{"compound": "orthorhombic Sn₂NiO₅", "space_group": "Pmn2₁, orthorhombic", "method": "r²SCAN+U+rVV10", "ρ_calc [g cm⁻³]": 6.83, "energy above the convex hull of competing phases [meV/atom]": 63}
{"compound": "monoclinic ZrYAsS₅", "space_group": "P2₁/c, monoclinic", "system": "no spin", "method": "r²SCAN+rVV10", "theoretical VBM–CBM gap [eV]": 1.92}
{"compound": "Pd3InAs3", "space_group": "Pm", "method": "r²SCAN+rVV10", "volume [Å^3/atom]": 18.1}
{"compound": "orthorhombic IrFeMn", "space_group": "Imm2, orthorhombic", "method": "DFT-r2SCAN", "volume [Å^3/atom]": 13.6}
{"compound": "LiMnAs", "space_group": "P4/nmm", "measured": "ordered moment 3.72 μB (for Mn, at 1.6 K, by neutron diffraction, on a powder)", "method": "r²SCAN+rVV10", "maximum local magnetic moment [μB]": 4.01, "magnetisation μ_0M [T]": 0.00, "energy gain of the FM state over the most stable alternative spin configuration [meV per magnetic atom]": -435.5}
{"compound": "orthorhombic Ni₃HgO₄", "space_group": "Pmmm, orthorhombic", "method": "r²SCAN+U", "bulk modulus [GPa]": 181}
{"compound": "tetragonal SiTe₃", "space_group": "I4/mcm, tetragonal", "method": "r²SCAN+rVV10", "enthalpy of formation [eV/atom]": 0.22}
{"compound": "B2O3", "space_group": "Pbcn", "system": "(100) surface", "measured": "B2O3 (phase not stated): mean surface energy 0.096 J/m² (solid)", "method": "DFT-r2SCAN", "surface energy per unit area [J m⁻²]": 0.76}
{"compound": "monoclinic Co₂O₅P", "space_group": "C2/c, monoclinic", "method": "r²SCAN+U", "ρ_calc [g cm⁻³]": 4.39, "energy above the convex hull of competing phases [meV/atom]": 20}
{"compound": "rhombohedral Fe₃Mn₄Mo", "space_group": "R-3m, rhombohedral", "method": "DFT-r2SCAN", "E(lowest collinear) − E(spin spiral) [meV per magnetic atom]": 10.0, "magnitude of the spin-spiral wave vector q [° per nm]": 369, "pitch length of the magnetic spiral [Å]": 10, "deviation from collinearity of the nearest mutually rotated spins in the spin spiral [degrees]": 71}
{"compound": "CuCdFeSnO5", "space_group": "Pmn21", "method": "r²SCAN+U", "enthalpy of formation [eV/atom]": -1.50}
{"compound": "orthorhombic CrScFeYN₄", "space_group": "P2₁2₁2, orthorhombic", "method": "DFT-r2SCAN", "enthalpy of formation [eV/atom]": -1.18}
{"compound": "orthorhombic GaTi₄B₆", "space_group": "Cmmm, orthorhombic", "method": "DFT-PBEsol", "enthalpy of formation [eV/atom]": -0.96}
{"compound": "Mn4Os2Zn2C", "space_group": "P4/mmm", "method": "DFT-r2SCAN", "volume [Å^3/atom]": 12.8}
{"compound": "HfTiMn4", "space_group": "R3m", "system": "double counting: fixed, bands: pbesol, kelvin: 600", "method": "PBEsol+DMFT at 600 K with a fixed double counting, paramagnetic", "DMFT bandgap E_g in the PM phase [eV]": 0.0, "m*/m_band (DMFT)": 2.37, "DMFT-calculated electronic heat capacity coefficient per f.u. [mJ/(mol K²)]": 74.3, "largest persistent on-site moment along one axis in the paramagnetic DMFT solution [μB]": 1.30, "largest single-axis instantaneous local moment from dynamical mean-field theory [μB]": 2.44}
{"compound": "cubic Sn₄Cr₃VTi₈", "space_group": "P-43m, cubic", "system": "double counting: fixed, bands: pbesol, kelvin: 600", "method": "PBEsol+DMFT at 600 K with a fixed double counting", "percentage of magnetic-ion-derived states at the poorer edge of the DMFT gap E_g, reported as 0 if E_g is zero or set by a wide band [%]": 0.00}